Computed values

orthorhombic Ti2N2O (space group #36), (100) plane strained biaxially by -2%; PBE0; calculated smallest direct gap 4.122 eV
monoclinic ordered GaP0.5As0.5 (space group #6), (010) plane strained biaxially by +1.2%; PBE; hole mass (harmonic mean over directions) 0.093 m_e; energy relative to the unstrained cell 3.027 meV/atom; mean in-plane stress, positive in tension 1.784 GPa
monoclinic indium gallium aluminum nitride InGa2Al3N6 (space group #8); mBJ; hole mass (harmonic mean over directions) 0.734 m_e
monoclinic Mo-Pt compound MoPt5 (space group #8), (001) plane strained biaxially by +2%; AM05; density of states within about 0.2 eV of the Fermi level 0.947 states/eV per atom
CuAu-ordered GaAlN2 (space group P-4m2), -1% uniaxial strain along [001]; PBEsol; lattice constant a 3.153 Å; lattice constant c 4.380 Å; density 4.755 g/cm³; mean distance to the nearest neighbour 1.907 Å; shortest distance from N to its first shell of neighbours 1.893 Å; longest distance from N to its first shell of neighbours 1.947 Å
Hf3ZrO8 (space group P-43m); PBE0; calculated smallest direct gap 6.746 eV
trigonal Nb-Mo compound NbMo2 (space group #164); PET-OMat-S (machine-learned potential); lowest optical phonon at the zone centre (negative if imaginary) 197.0 cm⁻¹
Sb2Se2Te, two-dimensional structure, +3% equibiaxial in-plane strain; PBE (remark: doubtful); energy relative to the unstrained cell 13.01 meV/atom
rhombohedral ordered Ge0.25Sn0.375Si0.375 (space group #160), at a pressure of 1.5 GPa; PBE+D3(BJ); density of states at the Fermi level 0.028 states/eV per atom
GeSi3 (space group P3m1); revPBE; hole mass (harmonic mean over directions) 0.192 m_e
hexagonal Nd3NiB3C3 (space group #176); PBE; energy of formation 0.0 eV per atom
tetragonal Mg-Hg-Sn compound Mg6HgSn (space group #123); PBE; volume 22 Å³ per atom
WMo (space group Cmme), +3% biaxial strain in the (100) plane; PBEsol; volume 16 Å³ per atom
hafnium sulfide HfS2, two-dimensional structure, +3% equibiaxial in-plane strain; r2SCAN; calculated band gap 2.0 eV
antiperovskite Cr3GaN; SevenNet-0 (machine-learned potential); volume 11 Å³ per atom
Y3Cr13B2 (space group P6/mmm); PBE; volume 14 Å³ per atom
Ta4NbVC4 (space group C2/m); MS2; volume 12 Å³ per atom
hexagonal ScV2N2I (space group #187); PBE; density of states within about 0.2 eV of the Fermi level 0.766 states/eV per atom; spin polarisation near the Fermi level -2.26 %; largest spin moment on one atom 0.362 μB
rhombohedral MnCdC2O6 (space group #148); PET-OMat-S (machine-learned potential); lowest optical phonon at the zone centre (negative if imaginary) 111.0 cm⁻¹
monoclinic MnPS3 (space group #12), +3% (001) biaxial strain, out-of-plane dimension fixed; rev-vdW-DF2; largest spin moment on one atom 4.214 μB; energy relative to the unstrained cell 13.72 meV/atom; mean in-plane stress, positive in tension 3.611 GPa [expt.: unstrained MnPS3 (monoclinic layered, antiferromagnetic, C2/m): ordered moment = 4.43 μB (for Mn, neutron powder diffraction)]
monoclinic CdSnSi2O6 (space group #15), +2.4% (001) biaxial strain, out-of-plane dimension fixed; r2SCAN; calculated smallest direct gap 3.290 eV
tetragonal Cs2Pb2Cl3Br3 (space group #99), at a pressure of 0.5 GPa; PBEsol; change in volume -2.294 %
K2NaScF6 (space group P4/mmm), P4/mmm order with 67% unlike pairs; AM05; volume 16 Å³ per atom [expt.: K2NaScF6 (Fm-3m): volume = 15.20 Å³/atom (diffraction)]
cubic aluminum antimonide AlSb (space group #216), (111) plane strained biaxially by +2%; HSE06@PBE; calculated band gap 1.4 eV [expt.: unstrained AlSb (F-43m): band gap = 1.65 eV (indirect)]
cubic sodium iodide NaI (space group #225), (001) plane strained biaxially by -1.2%; LDA; volume 30 Å³ per atom [expt.: unstrained NaI (Fm-3m): volume = 33.90 Å³/atom (diffraction)]
Ga3AlN4 (space group Pm), Pm order with 33% unlike pairs; SevenNet-0 (machine-learned potential); energy relative to the Pm order with 38% unlike pairs 0.766 meV/atom
Hf2NbMoN4 (space group P3m1); PET-OMat-S (machine-learned potential); energy of formation -1.0 eV per atom
tetragonal Tc-Al compound Tc2Al (space group #139); RPBE; density of states within about 0.2 eV of the Fermi level 0.542 states/eV per atom; mean Fermi velocity 4.347 10⁵ m/s
tetragonal cesium rubidium bromide Cs2RbBr3 (space group #139), same cell size and shape as Cs2RbCl3; HSE06@PBE; calculated smallest direct gap 5.617 eV
cubic Ni-Fe compound NiFe (space group #221), at a pressure of 7.5 GPa; PBE; lattice constant a 2.821 Å; density 8.475 g/cm³; mean distance to the nearest neighbour 2.443 Å; shortest distance from Ni to its first shell of neighbours 2.443 Å; longest distance from Ni to its first shell of neighbours 2.443 Å; change in volume -3.846 % [expt.: NiFe (tetrataenite, P4/mmm) at ambient pressure: density = 8.275 g/cm³ (calculated from cell)]
Al2NP (space group R3m); PBEsol; volume 15 Å³ per atom
tetragonal ordered Hf0.5Zr0.5O2 (space group #115); GW (G₀W₀@PBE); calculated band gap 5.8 eV